Simulation summary

Calculations on a two-dimensional (2D) nanosheet of Ni3IrSe8 (space group #164) (1 ML) with vdW-DF-cx yield a work function φ of 5.33 eV.
Calculations on a substitutional Se impurity at the O site (Se_O) in rutile GeO2 (substitution level 1/32) with HSE06 yield a calculated largest energy gap near the Fermi level of 2.283 eV and a calculated energy gap between occupied and unoccupied states of 2.283 eV. Measurements on undoped GeO2 (rutile, P42/mnm) find a band gap of 4.68 eV (10 K, optical absorption).
With r²SCAN+rVV10, we obtain for the (010) surface plane of Mg2C3 (space group #12) (11.6 Å slab) a calculated direct band gap of 2.148 eV.
Calculations on a substitutional Pt impurity at the Sn site (Pt_Sn) in SnTi3 (space group #221) (doped with 25% platinum) with LAK yield a D(E) averaged from about 0.4 eV below to about 0.4 eV above EF of 1.271 states/eV per atom.
With r2SCAN, we obtain for a substitutional Ag impurity at the Cd site (Ag_Cd) in AlCdSbTe (space group #160) (substitution level 1/7) (remark: doubtful) a substitutional energy of 1.31 eV.
Calculations on UCuAs2 (space group P4/nmm) with PBEsol+SOC yield a D(E) averaged from about 0.4 eV below to about 0.4 eV above EF of 1.403 states/eV per atom, a largest on-site spin moment of 1.585 Bohr magnetons and a maximum absolute m_orb over all atomic sites of 2.104 Bohr magnetons.
Calculations on ordered GaSb0.5P0.5 (space group #26) with r2SCAN yield a mixing enthalpy with respect to P63mc GaP and P63mc GaSb of 52.30 meV per atom.
Calculations on a thin film exposing the (100) face of Al2BP3 (≈7-Å-thick layer, indices in the ordered crystal's lattice basis) with r2SCAN yield a calculated energy gap of 1.12 eV.